At the PBEsol level, AgCoO$_2$ (No. 166) shows a volume of 10.7 Å³/atom. According to PET-OMAD-S (machine-learned potential), Li$_2$AgSn (No. 225) has a volume of 16.4 Å³/atom. Measurements on it find a volume of 17.68 Å³/atom (diffraction).